Co1 Nb2 (I4/mcm) (+3% biaxial strain in the (110) plane) was studied in hybrid DFT (HSE06), where its cell volume per atom equals 15 Å^3/atom.
Within DFT-PBEsol, CaAgBi (F-43m) is found to have a cell volume per atom of 27 Å^3/atom.
Within DFT (r2SCAN), As6 Ga7 Sb1 (I-4m2) is found to have a cell volume per atom of 24 Å^3/atom.
ordered PbS0.75Se0.75Te0.5 (P3m1) was studied in HSEsol, where its calculated band gap E_g equals 0.0 eV.
Co1 Si1 Y1 (P4/nmm) was studied in DFT (LDA), where its density of states within about 0.2 eV of the Fermi energy equals 0.980 states/eV per atom and its largest local spin magnetic moment μ_spin equals 0.000 μB.
ordered Mg0.25Cd0.75O (P-43m) (+1.5% uniaxial strain along [110]) was studied in DFT (r2SCAN), where its strain energy E_s equals 0.639 meV/atom and its tension-positive uniaxial stress equals 0.897 GPa.
Cl1 Li1 Se1 Zn1 (R3m) was studied in PET-OMAD-S (machine-learned potential), where its lowest optical phonon frequency at Γ (imaginary shown as negative) equals 62.47 cm⁻¹, its Tr(κ_L)/3 at 300 K equals 7.508 W/m·K, its 300 K lattice thermal conductivity (LTC) transverse to the c axis equals 9.382 W/m·K, its lattice thermal conductivity κ_L along c at 300 K equals 3.759 W/m·K and its orientation-averaged phonon thermal conductivity at 300 K for isotopically pure material equals 7.765 W/m·K.
Au1 Co1 Rh2 (I-4m2) was studied in DFT (LDA), where its net magnetization equals 0.7 μ_B/atom.
Pd1 Y1 (Cmcm) was studied in hybrid DFT (HSE06), where its cell volume per atom equals 22 Å^3/atom.
In the lab, Cd1 Te1 (F-43m) shows a volume of 34.01 Å³/atom (diffraction). Within DFT (r2SCAN), Cd1 Te1 (Pnma) is found to have a cell volume per atom of 35 Å^3/atom.
Within r2SCAN+SOC, Nb2V3Al (R-3m) is found to have a ΔH_f of -0.2 eV/atom.
Mg1 O7 Sb2 Zn1 (C2) was studied in DFT-PBEsol, where its ΔH_f equals -1.6 eV/atom.